Calculated properties

ordered Ga₀.₅Al₀.₅BP₂ in Pm, #6, -1.6% equibiaxial strain in (100)
functional: DFT-HSE06
longest distance from P to its first shell of neighbours: 2.329 Å
strain normal to the (100) plane: 0.711 %

Ag₂InZn in I4̄m2, #119
functional: SOGGA11
volume: 19 Å³ per atom

Cu₄IrNi in P4/mmm, #123
functional: DFT-PBEsol
density of states within about 0.4 eV of the Fermi level: 0.838 states/eV per atom

ZnHgTi2O6 in R3
functional: PET-OMAD-S (machine-learned potential)
volume: 11 Å³ per atom

Zr2N in R-3m
functional: BLYP
calculated band gap: 0.0 eV

As₂BaNiV in I4̄m2, #119
functional: DFT-r2SCAN
lowest optical phonon at the zone centre (negative if imaginary): 79.20 cm⁻¹

CsI₃Zn in Cmc2₁, #36, at p = 6 GPa
functional: DFT (LDA)
volume: 32 Å³ per atom

LiNiH3 in Pm-3m
functional: PET-OMat-S (machine-learned potential)
volume: 7 Å³ per atom

NiPd₄ in I4/mmm, #139
functional: DFT-HSE06
calculated band gap: 0.0 eV

ordered Ga₀.₈Al₀.₂P₀.₈As₀.₂ in Imm2, #44
functional: DFT-r2SCAN
lattice constant a: 3.890 Å
lattice constant b: 3.890 Å
lattice constant c: 27.48 Å
density: 4.031 g/cm³
mean distance to the nearest neighbour: 2.375 Å
shortest distance from Ga to its first shell of neighbours: 2.368 Å

CSi in Imm2, #44, +1.5% equibiaxial strain in (001)
functional: GFN1-xTB (tight binding)
energy relative to the unstrained cell: 7.219 meV/atom
mean in-plane stress, positive in tension: 6.272 GPa

C₃NbTa₂ in P4/nmm, #129
functional: DFT-PBEsol
formation energy: -0.7 eV per atom

Cu₄W in I4/mmm, #139
functional: PBEsol+SOC
remark: doubtful
density of states within about 0.2 eV of the Fermi level: 0.455 states/eV per atom

In₃Te₄ in R3̄m, #166, uniaxial strain ε = -0.75% along [11̄00]
functional: HSE06+D3(BJ)
density of states within about 0.2 eV of the Fermi level: 0.175 states/eV per atom
energy relative to the unstrained cell: 0.339 meV/atom
uniaxial stress, positive in tension: -0.494 GPa

CdLa₂ in Cmcm, #63
functional: DFT-r2SCAN
elastic Debye temperature: 168.8 K

ordered LiIn₀.₅Al₀.₅Se₂ in I4̄, #82
functional: DFT-HSE06
highest zone-centre vibration of the computed cell: 361.8 cm⁻¹

CdSiS3 in R-3
functional: PBEsol+D3(BJ)
hole mass (harmonic mean over directions): 0.614 m_e

Ba2GaAl in R3m, +4.5% biaxial strain in the (0001) plane
functional: DFT-r2SCAN
volume: 44 Å³ per atom

Ta2Ti3Ni in R-3m
functional: DFT-PBEsol
formation energy: -0.1 eV per atom

L12 Pt₃Ti in Pm3̄m, #221
functional: EAM (force field)
remark: without LO-TO splitting
highest zone-center phonon: 240 cm⁻¹

C₃Ga₂ScZr₆ in C2/m, #12
functional: DFT-r2SCAN
formation energy: -0.7 eV per atom

CuF₆Pt in R3̄, #148, uniaxial strain ε = +1% along [0001]
functional: DFT-r2SCAN
volume: 12 Å³ per atom
lab value: unstrained CuF6Pt (P-1): volume = 12.28 Å³/atom (diffraction)

ordered Mg₀.₁₂₅Zn₀.₈₇₅S₀.₁₂₅Se₀.₈₇₅ in P3m1, #156
functional: PET-OMAD-S (machine-learned potential)
elastic constant C44: 21.00 GPa
Poisson's ratio (Hill average): 0.316
longitudinal speed of sound in a polycrystal: 4.431 km/s
transverse speed of sound in a polycrystal: 2.299 km/s
elastic Debye temperature: 271.7 K

LiMg in P6̄m2, #187
functional: DFT-PBEsol
density: 1.234 g/cm³
mean distance to the nearest neighbour: 3.092 Å
lattice constant a: 3.103 Å
lattice constant c: 5.041 Å
mean distance from the Mg site to its 12 nearest neighbours: 3.098 Å

AsGa₂InN₂ in P3m1, #156, +1.2% equibiaxial strain in (101̄0)
functional: DFT-PBEsol
volume: 16 Å³ per atom

Ca₂CoLa₄Ni₃ in Cm, #8, +2% equibiaxial strain in (001)
functional: PET-OMat-S (machine-learned potential)
lowest optical phonon at the zone centre (negative if imaginary): 49.77 cm⁻¹

ordered Mg₀.₄Cd₀.₂Zn₀.₄S in R3m, #160
functional: PET-OMat-S (machine-learned potential)
elastic constant C44: 18.22 GPa
Poisson's ratio (Hill average): 0.333
longitudinal speed of sound in a polycrystal: 5.134 km/s
transverse speed of sound in a polycrystal: 2.571 km/s
elastic Debye temperature: 304.2 K

Mg2MnRuAl2 in Cmmm
functional: DFT-PBEsol
density: 3.922 g/cm³
mean distance to the nearest neighbour: 2.581 Å
mean distance from Ru to its 10 nearest neighbours: 2.650 Å
mean distance from Mn to its 10 nearest neighbours: 2.663 Å

BaCa3Zn2 in P4mm
functional: DFT-PBEsol
elastic constant C44: 14.94 GPa
Poisson's ratio (Hill average): 0.229
longitudinal speed of sound in a polycrystal: 3.588 km/s
transverse speed of sound in a polycrystal: 2.127 km/s
elastic Debye temperature: 222.5 K

NiPt₅ in Amm2, #38
functional: AM05
magnetic moment: 0.3 μB per atom

AsTi in P6₃/mmc, #194, uniaxial strain ε = +1.5% along [112̄0]
functional: DFT-HSE06
density of states within about 0.2 eV of the Fermi level: 0.317 states/eV per atom
energy relative to the unstrained cell: 1.393 meV/atom
uniaxial stress, positive in tension: 2.026 GPa

ordered Hf₀.₅Zr₀.₂₅Ti₀.₂₅SSe in C2/m, #12
functional: r²SCAN+D3(BJ)
remark: doubtful: the cell and its end members may not have kept one structure
energy of mixing from HfZrS2Se2 and HfTiS2Se2 in the P2/m structure: 5.662 meV/atom